Computed values

GeSiO₄ in I4̄m2, No. 119, in the unit cell of SnSiO₄ | SevenNet-0 (machine-learned potential) | lowest zone-centre optic mode frequency (negative when imaginary): 68.76 cm^-1
Hf₃TiO₈ in Immm, No. 71, +1.5% equibiaxial strain in (001) | GGA-PBEsol | maximum distance from Ti to its first-shell neighbors: 2.053 Å | out-of-plane strain normal to (001): -0.520 %
rhombohedral molybdenum(IV) sulfide, shear strain of +2.25% between the [0001] and [112̄0] directions | PBE+D3(BJ) | average distance from each atom to its closest neighbor: 2.398 Å | minimum first-shell coordination distance d_min of Mo: 2.397 Å | maximum distance from Mo to its first-shell neighbors: 2.402 Å
InNaO in P4/mmm, No. 123, -0.5% equibiaxial strain in (001) | r²SCAN | calculated bandgap: 0.00 eV
barium rhenium hydride in P6₃/mmc, No. 194 | r²SCAN | calculated Eg^dir: 4.318 eV
SrTi₂B₂O₇ in R32, No. 155, -1.5% uniaxial deformation along [112̄0] | GGA-PBEsol | cell length a: 5.108 Å | c lattice constant: 25.09 Å | ρ: 2.817 g/cm3 | average distance from each atom to its closest neighbor: 1.584 Å | minimum first-shell coordination distance d_min of Ti: 1.813 Å | maximum distance from Ti to its first-shell neighbors: 1.949 Å
Ag₂As₂S₃Te₃ in Cm, No. 8 | MACE-MPA-0 (machine-learned potential) | heat of formation: 0.00 eV/atom
D03 Fe₃Ni, under 9 GPa | GGA-PBEsol | cell length a: 5.546 Å | ρ: 8.808 g/cm3 | average distance from each atom to its closest neighbor: 2.402 Å | minimum first-shell coordination distance d_min of Ni: 2.402 Å | maximum distance from Ni to its first-shell neighbors: 2.402 Å | volume strain εV: -3.912 %
cesium nickel trichloride in P6₃/mmc, No. 194 | rev-vdW-DF2+U | net magnetic moment μ: 0.40 Bohr magnetons per atom
Ti3HfCP3 in R3m, -4.5% uniaxial strain along [0001] | revPBE | atomic volume: 14.7 A^3/atom
NbPtSSe₃ in P3m1, No. 156 | SevenNet-0 (machine-learned potential) (remark: doubtful: it includes the strain energy of another functional's geometry) | heat of formation: -0.61 eV/atom
HfTaCSi in R3m, No. 160, under 10 GPa | r²SCAN | atomic volume: 14.0 A^3/atom
W₂Mo₂STe₇ in Cm, No. 8 | rev-vdW-DF2 | cell length a: 28.65 Å | b: 3.486 Å | c lattice constant: 6.033 Å | ρ: 8.367 g/cm3 | average distance from each atom to its closest neighbor: 2.654 Å | conventional unit cell angle β: 102.1 deg
magnesia in Fm3̄m, No. 225, under 10 GPa | PET-OMAD-S+D3(BJ) (machine-learned potential) | atomic volume: 8.6 A^3/atom; vs experiment: MgO (Fm-3m) at ambient pressure: volume = 9.35 Å³/atom (300 K, diffraction)
TaNbO₅ in I4mm, No. 107 | r²SCAN (remark: doubtful: it includes the strain energy of another functional's geometry) | heat of formation: -2.76 eV/atom
CrTaSe₄, 2D sheet | RPBE | work function φ: 4.91 eV